Q: What does HSEsol give for Sr2YTaO6 in P21/c?
A: The calculated E<sub>g</sub>^dir is 5.54 eV.
When it is measured, the optical gap is 4.7 eV (at room temperature, from the onset of optical absorption).

Task: estimate the BLYP result for Al<sub>2</sub>CuO<sub>4</sub> in Fd-3m, #227.
Answer: unit-cell edge length a 8.227 Å
When it is measured, a = 8.076 Å (powder XRD).